Calculated properties

Calculations on NiAl3 (Pmmm, orthorhombic) with r2SCAN yield a volume of 13.7 Å³/atom.
Calculations on XA-type Fe2CoSi with PET-OMat-S (machine-learned potential) (remark: without LO-TO splitting) yield a highest zone-center phonon frequency of 318 cm-1.
Calculations on Ruddlesden-Popper Ba2SnO4 (I4/mmm) (+4.5% uniaxial strain along [100], other dimensions held) with HSE06 yield a computed band gap of 4.02 eV.
With LDA, we obtain for Zr5Ru3 (P4/mmm, tetragonal) (uniaxial strain ε = -2.25% along [110]) a density of states within about 0.2 eV of the Fermi level of 0.688 states/eV per atom, an energy relative to the unstrained cell of 4.466 meV/atom and a uniaxial stress, positive in tension of -3.535 GPa.
With r2SCAN, we obtain for Ru2Co2PtNi (P4/mmm, tetragonal) a lowest optical phonon at the zone centre (negative if imaginary) of 96.10 cm⁻¹.
With LDA, we obtain for MgCd3Hg2Te6 (P3m1, trigonal) a volume of 33.6 Å³/atom.
Experiment gives unstrained LiTaO3 (R3c) a smallest direct gap of 4.9 eV (298 K). Calculations on LiNbO3-type LiTaO3 ((10-10) biaxial strain, ε = -1.6%) with GW (G₀W₀@PBEsol) yield a computed smallest direct gap of 5.615 eV.
Calculations on MnFeSe2 (P-4m2, tetragonal) (keeping the MnFeS2 lattice) with rVV10+SOC (remark: doubtful) yield a density of states within about 0.2 eV of the Fermi level of 0.649 states/eV per atom, a largest spin moment on one atom of 2.978 μB and a largest orbital moment on one atom, in size of 0.074 μB.
With PBEsol, we obtain for PtAlSi (F-43m, cubic) a volume of 16.2 Å³/atom.
With MACE-MPA-0 (machine-learned potential), we obtain for InB6P7 (Imm2, orthorhombic) (remark: without LO-TO splitting) a highest zone-center phonon frequency of 545 cm-1.
Calculations on Sc3Ti2GaCo6 (Immm, orthorhombic) with vdW-DF-C09 yield a net magnetic moment of 0.11 μB/atom.
With r2SCAN+SOC, we obtain for TaNb3Mo4 (Pmmm, orthorhombic) (uniaxial strain ε = +1.6% along [010]) a volume of 16.7 Å³/atom.
Calculations on Co2CuIn (P4/mmm, tetragonal) with r2SCAN yield a net magnetic moment of 0.85 μB/atom.
With PET-OMat-S (machine-learned potential), we obtain for In3GaPAs3 (Amm2, orthorhombic) a formation energy of -0.23 eV/atom.
Calculations on NaAgS (Cmme, orthorhombic) with r2SCAN yield a volume of 24.0 Å³/atom.
Calculations on SiSSe (Ima2, orthorhombic) ((010) biaxial strain, ε = +1%) with HSE06+D3 yield a lowest optical phonon at the zone centre (negative if imaginary) of 48.93 cm⁻¹.
As measured, unstrained TiNiGa (P-62m) has a volume of 14.08 Å³/atom (diffraction). With PBEsol, we obtain for TiNiGa (P-62m, hexagonal) ((10-10) biaxial strain, ε = -1%) a volume of 13.3 Å³/atom.
With PBEsol, we obtain for AgCuMgSiSe4 (I-4, tetragonal) (remark: doubtful) a mean electronic relative permittivity of 8.348 and a long-wavelength refractive index (mean over directions) of 2.889.
With PBEsol, we obtain for Mg4CuGa (I422, tetragonal) ((100) biaxial strain, ε = +3%) (remark: without LO-TO splitting) a highest zone-center phonon frequency of 270 cm-1.
Calculations on TiPdSi (P-62m, hexagonal) with PBEsol yield a formation energy of -0.89 eV/atom.
Calculations on Ta3ZrN4 (P-6m2, hexagonal) with SCAN (remark: doubtful: it includes the strain energy of another functional's geometry) yield a formation energy of -1.35 eV/atom.
With PBEsol, we obtain for Zr3Cu4Ga2 (P-62m, hexagonal) a formation energy of -0.40 eV/atom.
Calculations on HfTiCu4In2 (P4/mmm, tetragonal) with PET-OMat-S (machine-learned potential) yield a lowest optical phonon at the zone centre (negative if imaginary) of 54.34 cm⁻¹.
Calculations on Mg2AlIn3Se8 (R-3m, rhombohedral) with AK13 yield a mean electronic relative permittivity of 5.764 and a long-wavelength refractive index (mean over directions) of 2.401.